{"formula": "orthorhombic Lu2CaO4", "sg": "Cmcm", "xc": "r²SCAN", "volume [Å³ per atom]": 13.3, "experiment": "Lu2CaO4 (Pnma): volume 13.29 Å³/atom (diffraction)"}
{"formula": "silicon containing 10^19.3 gallium atoms per cm³ as grown in a 10^−2.5 bar hydrogen ambient at 950 °C", "xc": "VASP (PBEsol with hybrid band edges)", "log10 of the holes per cm³": 19.30, "acceptor level [eV]": 0.0431, "log10 of the compensating charge per cm³": 13.94, "log10 of the solubility per cm³": 19.59, "supersaturation [eV]": -0.134}
{"formula": "hexagonal SnNaN", "sg": "P63mc", "xc": "r²SCAN+rVV10", "computed band gap [eV]": 1.39}
{"formula": "Gd2CBr2", "sg": "P-3m1", "xc": "r²SCAN+rVV10", "exfoliation energy [meV/Å²]": 14.7}
{"formula": "Ag dissolved in Al at 265 °C", "xc": "VASP (PBE)", "solute-vacancy binding energy [eV]": 0.0962, "attempt frequency [THz]": 1.34, "log10 of the solute's D in cm²/s": -12.39}
{"formula": "Pd on Rh(100) (substrate temperature 600 K, deposition rate 7 ML/s)", "xc": "PBE hop and exchange barriers with kinetic Monte Carlo", "atoms swapped into the seed [%]": 0.0}
{"formula": "rhombohedral Cu4KGe2", "sg": "R-3m", "xc": "r²SCAN", "net magnetic moment [μB per atom]": 0.00}
{"formula": "monoclinic PaBaF7", "sg": "P21/m", "case": "element: F, temperature: 800, vacancies: 0", "xc": "PET-MAD corrected by r²SCAN, by classical dynamics", "remark": "from simulated cells that differ widely", "log10 of F's tracer diffusion coefficient (or its upper limit) at 800 K in the perfect crystal, in dynamics under a potential corrected by DFT [cm²/s]": -5.45, "log ionic conductivity of F (or its upper limit) at 800 K in the perfect crystal [log₁₀ of S/cm]": -0.76, "activation energy of F's diffusion in the perfect crystal, in dynamics under a potential corrected by DFT [eV]": 0.25}
{"formula": "sulvanite NbCu3Se4", "sg": "P-43m", "xc": "r²SCAN+rVV10", "formation energy [eV per atom]": -0.58}
{"formula": "Ag9GaTeS5", "sg": "P213", "xc": "r²SCAN+rVV10", "volume [Å³ per atom]": 19.9}
{"formula": "orthorhombic AlFeB", "sg": "Cmcm", "xc": "r²SCAN", "volume [Å³ per atom]": 10.0}
{"formula": "alpha-PbMgNa2", "xc": "r²SCAN", "net magnetic moment [μB per atom]": 0.00}
{"formula": "HfO2 with an O vacancy on a threefold site next to Sn (Δμ(O) = −3 eV)", "xc": "Our DFT code (r²SCAN, Freysoldt)", "depth of the first electron [eV]": 2.06, "correlation energy U [eV]": -0.531, "binding energy [eV]": 0.379}
{"formula": "carbon-doped GaP with a dopant concentration of 10^18.5 cm⁻³, annealed at 500 °C after growth at 1000 °C, an anion share of 0.2 and a hydrogen pressure of 10^−2 bar", "xc": "VASP (PBEsol)", "log10 of the holes per cm³": 18.41, "acceptor level [eV]": 0.0392, "supersaturation [eV]": 0.676}
{"formula": "Au Σ5(310) with Si and Y", "xc": "Our DFT code (PBE)", "work of separation [J/m²]": 1.51, "segregation energy [eV per solute]": -0.709, "boundary expansion [Å]": 1.48}
{"formula": "PrZr2F11", "sg": "Ibam", "xc": "r²SCAN", "density [g/cm³]": 4.08, "energy above competing phases [meV/atom]": 10}
{"formula": "rhombohedral PdMgF6", "sg": "R-3", "xc": "r²SCAN", "net magnetic moment [μB per atom]": 0.00}
{"formula": "single hole in the corundum polymorph of In2O3 subjected to +1% and −1% strains", "xc": "VASP (tuned hybrid, single points)", "self-trapping energy [eV]": 0.438, "hopping barrier [eV]": 0.240, "optical depth [eV]": 1.70}
{"formula": "orthorhombic Ga2NiCe(131) slab", "sg": "Cmmm", "xc": "RPBE", "adsorption energy of N by RPBE [eV]": -1.16}
{"formula": "NbOF3", "sg": "Imm2", "case": "(010) surface", "xc": "HSE06, with the vacuum from r²SCAN+rVV10", "ionisation energy by HSE06 [eV]": 11.00, "electron affinity by HSE06 at the most stable face [eV]": 5.54}
{"formula": "Hg4SiSe6", "sg": "Cc", "xc": "r²SCAN+rVV10", "volume [Å³ per atom]": 26.3, "experiment": "volume 25.87 Å³/atom (diffraction)"}
{"formula": "−2.5%-strained InP with one In atom knocked off its site", "xc": "GGA-PBEsol", "pair's relaxation volume [Å³]": -14.6}
{"formula": "orthorhombic CaGe", "sg": "Pnma", "xc": "r²SCAN", "formation energy [eV per atom]": -0.74}
{"formula": "LaY[Rh(CN)6]2", "xc": "Our DFT code (PBE-D4)", "stiffness under even strain [GPa]": 20.9, "binding of H2 [kJ/mol]": 10.3, "largest sphere that fits [Å]": 4.25}
{"formula": "Cu2As", "sg": "P4/nmm", "xc": "r²SCAN", "volume [Å³ per atom]": 14.0, "experiment": "volume 14.21 Å³/atom (diffraction)"}
{"formula": "orthorhombic ScYO2Te", "sg": "Cmmm", "xc": "HSE06", "net magnetic moment [μB per atom]": 0.00}
{"formula": "cubic Mg2ScSm", "sg": "Fm-3m", "xc": "r²SCAN", "remark": "4f moments left out", "net magnetic moment [μB per atom]": 0.00}
{"formula": "triclinic CrUO9S", "sg": "P-1", "xc": "HSE06", "computed band gap [eV]": 3.88}
{"formula": "HO–Si(O)–CH2–Si–NH2 dimers at −1% strain", "xc": "GGA-PBE", "strain and crowding energy [eV per dimer]": 1.09, "ionisation energy [eV]": 3.51}
{"formula": "monoclinic InSm7Tl8Se16", "sg": "C2/m", "case": "no spin", "xc": "r²SCAN+rVV10", "volume [Å³ per atom]": 29.4}
{"formula": "ThCuSi", "sg": "P63/mmc", "xc": "r²SCAN", "net magnetic moment [μB per atom]": 0.16}
{"formula": "YPdPb", "sg": "F-43m", "xc": "r²SCAN+rVV10", "net magnetic moment [μB per atom]": 0.00}